VGaO<sub>4</sub> (Cmcm) by PBEsol0 → calculated E<sub>g</sub> 5.42 eV
AgHg2AlO4 (I-42m) by HSE06 (remark: doubtful) → calculated E<sub>g</sub> 0.51 eV
Ga<sub>2</sub>PdSc<sub>3</sub> (P4/mmm) by HSE06 → calculated E<sub>g</sub> 0.00 eV
TiWGe4 (F222) by PBEsol → calculated E<sub>g</sub> 0.00 eV
ordered Mg<sub>0.5</sub>Zn<sub>0.5</sub>PbBr<sub>4</sub> (C2/m), -1.5% uniaxial strain along [010] by r2SCAN+rVV10 → calculated E<sub>g</sub> 2.94 eV
PtMo<sub>2</sub>Ti (Ama2) by HSE06 → calculated E<sub>g</sub> 0.00 eV
Hf<sub>3</sub>GeO<sub>8</sub> (I-42m) by r2SCAN → calculated E<sub>g</sub> 5.22 eV
Au<sub>2</sub>ScLaO<sub>6</sub> (P2/m) by HISS+SOC → calculated E<sub>g</sub> 1.78 eV
AlTaMg<sub>2</sub>B<sub>8</sub> (P6/mmm) by AM05 → calculated E<sub>g</sub> 0.00 eV
BiLi<sub>2</sub>RbBr<sub>3</sub>Cl<sub>3</sub> (P1), +1% biaxial strain in the (100) plane, other dimensions held by evGW0@r2SCAN → calculated E<sub>g</sub> 5.99 eV
Ni<sub>2</sub>As (Immm) by HSEsol → calculated E<sub>g</sub> 0.00 eV
Sn<sub>4</sub>ScZrY<sub>2</sub> (Cm) by MS-B86bl → calculated E<sub>g</sub> 0.00 eV
low-pressure Mg<sub>3</sub>BN<sub>3</sub>, +1.5% uniaxial strain along [1-100] by mBEEF → calculated E<sub>g</sub> 2.01 eV
stannite HgCu<sub>2</sub>SiTe<sub>4</sub> (I-42m) by HSE06 → calculated E<sub>g</sub> 0.84 eV
Au<sub>4</sub>V (I4/mmm), +3% biaxial strain in the (001) plane, other dimensions held by r2SCAN → calculated E<sub>g</sub> 0.00 eV
SnO<sub>2</sub> (P6<sub>3</sub>22) by HSE06 → calculated E<sub>g</sub> 3.94 eV [measured: SnO2 (rutile, P42/mnm): band gap = 3.8 eV (powder, UV-vis-NIR diffuse reflectance)]
In<sub>3</sub>Cu<sub>3</sub>SiSe<sub>8</sub> (P-4), on the lattice of Cu3Ga3SiSe8 by HSE06 → calculated E<sub>g</sub> 1.66 eV
NiPt<sub>2</sub>Hf (I4/mmm) by HSE06 → calculated E<sub>g</sub> 0.00 eV
NaBrF<sub>2</sub> (P6<sub>3</sub>/mmc) by r2SCAN → calculated E<sub>g</sub> 1.96 eV
In5PAs4 (I-4m2), +1.2% biaxial strain in the (001) plane by TPSSh → calculated E<sub>g</sub> 0.18 eV
SnY<sub>2</sub>CaO<sub>6</sub> (R3) by r2SCAN+D3(BJ) → calculated E<sub>g</sub> 4.31 eV
CoSi<sub>2</sub> (I4/mcm), at 6 GPa by HSE06 → calculated E<sub>g</sub> 0.00 eV
AgPdSc<sub>4</sub> (Cmmm) by r2SCAN+SOC → calculated E<sub>g</sub> 0.00 eV
BiBr<sub>3</sub> (C2/m) by GW (G0W0@HSE06) → calculated E<sub>g</sub> 4.22 eV